Crystal	Symmetry	System	Theory	Remark	Result	experiment
WCo2B4	Immm	-	DFT-HSE06	-	frequency of the lowest Γ-point optical mode (negative values denote imaginary frequencies) 147.7 cm^-1	-
tetragonal Mg₂YPd₂	I4/mmm	-	DFT-r2SCAN	-	frequency of the lowest Γ-point optical mode (negative values denote imaginary frequencies) 90.55 cm^-1	-
hexagonal SrPt₃Ga₂	P6/mmm	-	rev-vdW-DF2	-	frequency of the lowest Γ-point optical mode (negative values denote imaginary frequencies) 46.18 cm^-1	-
KTaO3	Pm-3m	-1% uniaxial strain along [111]	PET-OMAD-S (machine-learned potential)	-	frequency of the lowest Γ-point optical mode (negative values denote imaginary frequencies) 111.9 cm^-1; mean κ_lat (T = 300 K) 15.72 W/(m·K); basal-plane (⊥ c) lattice thermal conductivity at T = 300 K 15.94 W/(m·K); c-axis lattice thermal conductivity at 300 K 15.28 W/(m·K); orientation-averaged phonon thermal conductivity at 300 K for isotopically pure material 15.80 W/(m·K)	unstrained KTaO3 (Pm-3m): thermal conductivity = 13.1 W/(m K) (300 K), thermal conductivity = 13.4 W/(m K) (300 K, 3-omega)
monoclinic GaCl₂I	C2/m	pressurized to 1.5 GPa	optPBE-vdW	-	frequency of the lowest Γ-point optical mode (negative values denote imaginary frequencies) 30.46 cm^-1	-
trigonal YSc₃C₂Se₂	P3m1	-	DFT-PBEsol	-	frequency of the lowest Γ-point optical mode (negative values denote imaginary frequencies) 94.15 cm^-1	-
anhydrous copper nitroprusside (FeCuC₅N₆O)	-	(001) plane strained biaxially by +2.4%	SevenNet-l3i5+D3(BJ) (machine-learned potential)	doubtful: it relaxed to a cell whose proportions differ from the given one's by over 8%	frequency of the lowest Γ-point optical mode (negative values denote imaginary frequencies) 60.93 cm^-1	-
BaPbZnO2Br2	Cm	-	DFT-r2SCAN	-	frequency of the lowest Γ-point optical mode (negative values denote imaginary frequencies) 51.59 cm^-1; direction-averaged optical dielectric constant 4.236; static refractive index n(0) averaged over directions 2.058	-
Pd2AuSn2	P3m1	at 3 GPa	DFT-r2SCAN	-	frequency of the lowest Γ-point optical mode (negative values denote imaginary frequencies) 51.59 cm^-1	-
tetragonal tantalum tetratelluride (TaTe₄)	P4/mcc	-	DFT-PBEsol	-	frequency of the lowest Γ-point optical mode (negative values denote imaginary frequencies) 46.61 cm^-1	-
tetragonal Zr₄Ta₃TiGe₄	I-42m	-	PET-MAD-S 1.6 (machine-learned potential)	-	frequency of the lowest Γ-point optical mode (negative values denote imaginary frequencies) 55.85 cm^-1	-
tetragonal AgCu₂I₄	P-42m	(001) plane strained biaxially by +1.2%	GFN1-xTB (tight binding)	-	frequency of the lowest Γ-point optical mode (negative values denote imaginary frequencies) 45.05 cm^-1	-
Al2In2PAsSb2	Fmm2	+2% uniaxial strain along [100]	PET-OMat-S (machine-learned potential)	-	frequency of the lowest Γ-point optical mode (negative values denote imaginary frequencies) 58.94 cm^-1	-
C11b molybdenum digermanide	-	+1.6% strain along [001], no Poisson relaxation	DFT-r2SCAN	-	frequency of the lowest Γ-point optical mode (negative values denote imaginary frequencies) 182.7 cm^-1	-
rock salt tantalum carbide	-	under uniaxial strain of -1.5% in the [111] direction	N12	-	frequency of the lowest Γ-point optical mode (negative values denote imaginary frequencies) 598.8 cm^-1	-
tetragonal Zr₃Sc₂Zn	P4/mmm	-	BEEF-vdW	-	frequency of the lowest Γ-point optical mode (negative values denote imaginary frequencies) 67.24 cm^-1	-
NaTlAu2Te2	P-3m1	-	PET-OMAD-S (machine-learned potential)	-	frequency of the lowest Γ-point optical mode (negative values denote imaginary frequencies) 10.96 cm^-1	-
Sr2CdO3	Immm	-	DFT-r2SCAN	-	frequency of the lowest Γ-point optical mode (negative values denote imaginary frequencies) 73.57 cm^-1	-
CdZn3Se4	P-4m2	-	HSE12+SOC	-	frequency of the lowest Γ-point optical mode (negative values denote imaginary frequencies) 48.05 cm^-1	-
rhombohedral BiRhF₆	R-3	-	DFT-r2SCAN	-	frequency of the lowest Γ-point optical mode (negative values denote imaginary frequencies) 120.1 cm^-1; direction-averaged optical dielectric constant 3.334; static refractive index n(0) averaged over directions 1.826	-
In2Al2P3As	P-4m2	on the lattice of In2Ga2P3As	DFT-HSE06	-	frequency of the lowest Γ-point optical mode (negative values denote imaginary frequencies) 55.58 cm^-1	-
monoclinic ordered Mg₀.₅Cd₀.₅Te₀.₅S₀.₅	Pm	under +5.4% shear between [001] and [010]	DFT-HSE06	-	frequency of the lowest Γ-point optical mode (negative values denote imaginary frequencies) 28.76 cm^-1	-
Ta3Pt	Pm-3n	-	DFT (LDA)	-	frequency of the lowest Γ-point optical mode (negative values denote imaginary frequencies) 63.76 cm^-1	-
orthorhombic ordered YIn₀.₅Ga₀.₅	Amm2	-	PET-OMAD-S (machine-learned potential)	-	frequency of the lowest Γ-point optical mode (negative values denote imaginary frequencies) 81.16 cm^-1	-